Calculated properties

crystal & symmetry & case & theory & remark & result & observed \\
\hline
La₂Pt₃AgGe₄ & #21 & Ga dopant on a Ge site (site 3 of 3), 1 out of 12 & SOGGA & doubtful: it includes the strain energy of another functional's geometry & substitutional energy 0.23 eV & - \\
La₃Cu & #123 & (110) surface plane, film thickness 10.3 Å & DFT (LDA) & - & average DOS within approximately ±0.2 eV of the Fermi level 1.385 states/eV per atom & - \\
KAgCdS₂ & #13 & neutral Ag antisite on the Cd site, 30-atom supercell, elemental reference states & DFT-PBEsol & - & defect formation enthalpy ΔHf 1.54 eV & - \\
Ta₂Te₃ & - & S dopant on a Te site (site 1 of 3) in a sheet, 1 out of 18 & DFT-PBEsol & - & average DOS within approximately ±0.4 eV of the Fermi level 0.370 states/eV per atom & - \\
Y₃ScAg₂ & #123 & (110) surface plane, film thickness 10.1 Å & r²SCAN+SOC & doubtful: it includes the strain energy of another functional's geometry & E_surf 1.03 J/m² & - \\
MgGeP₂ & #122 & Sn dopant on a P site, 1 out of 16 & SevenNet-l3i5 (machine-learned potential) & - & substitutional energy 1.45 eV & - \\
BaInTaO5 & C2/c & (010) surface, 9.7 Å film & HSE12s & - & calculated band-gap energy 2.58 eV & - \\
W5Mo7 & C2/m & - & MACE-MPA-0 (machine-learned potential) & - & polycrystalline shear modulus in the Voigt-Reuss-Hill approximation 131.1 GPa; Young's modulus (Voigt–Reuss–Hill average) 347.8 GPa; Hill-averaged Poisson ratio 0.327; longitudinal wave speed cL in a polycrystal 6.047 km/s; vt (polycrystal) 3.069 km/s; Debye temperature derived from elastic moduli 408.0 K & - \\
ZrSe2 & P63mc & sheet, 4 layers & rev-vdW-DF2 & doubtful & CBM depth below vacuum 5.60 eV & ZrSe2 (P-3m1): electron affinity 5.02 eV ((001) face, photoemission threshold minus known band gap) \\
CdZnS₂ & #31 & (100) surface plane, film thickness 7.9 Å & vdW-DF-C09 & - & CBM depth below vacuum 3.86 eV & - \\
Co3Cu & Pmmn & - & DFT (r2SCAN) & - & B0 202 GPa & - \\
NpH2 & Fm-3m & - & hybrid DFT (HSE06) & not the ground state & total magnetic moment per atom 1.15 μB per atom & - \\